{"compound": "tetragonal spinel lithium zinc niobate", "system": "Ta_Nb center, site fraction 1/4", "method": "DFT-PBEsol", "calculated widest gap near the Fermi level [eV]": 2.949, "calculated gap between filled and empty levels [eV]": 2.949}
{"compound": "MgP2SnS6", "system": "two-dimensional (2D) nanosheet", "method": "DFT-HSE06", "calculated widest gap near the Fermi level [eV]": 2.681, "calculated gap between filled and empty levels [eV]": 2.681}
{"compound": "zinc blende scandium nitride", "space_group": "#216", "method": "PBE0", "calculated widest gap near the Fermi level [eV]": 4.369, "calculated gap between filled and empty levels [eV]": 4.369, "experiment": "ScN (Fm-3m): band gap 0.9 eV"}
{"compound": "Li5TaO5", "space_group": "C2/m", "method": "PBEsol0", "calculated widest gap near the Fermi level [eV]": 6.107, "calculated gap between filled and empty levels [eV]": 6.107}
{"compound": "w-BN", "space_group": "P63mc", "method": "DFT-PBEsol", "calculated widest gap near the Fermi level [eV]": 4.965, "calculated gap between filled and empty levels [eV]": 4.965, "experiment": "BN (phase not stated): band gap 5.9 eV (298 K)"}
{"compound": "CuBS2", "space_group": "#122", "method": "LAK", "calculated widest gap near the Fermi level [eV]": 2.190, "calculated gap between filled and empty levels [eV]": 2.190, "experiment": "band gap 3.61 eV (powder, UV-Vis diffuse reflectance)"}
{"compound": "Y2CaTe2Se2", "space_group": "#10", "method": "DFT-r2SCAN", "calculated widest gap near the Fermi level [eV]": 1.284, "calculated gap between filled and empty levels [eV]": 1.284}
{"compound": "InAlN2", "space_group": "#160", "system": "neutral Al_In center, 28-atom supercell", "method": "DFT-PBEsol", "calculated widest gap near the Fermi level [eV]": 1.060, "calculated gap between filled and empty levels [eV]": 1.060, "experiment": "Al0.5In0.5N (alloy, wurtzite, P63mc): optical gap 2.56 eV (film, sputtered on sapphire, degenerate n-type 10^20-10^21 cm-3, Burstein-Moss shifted)"}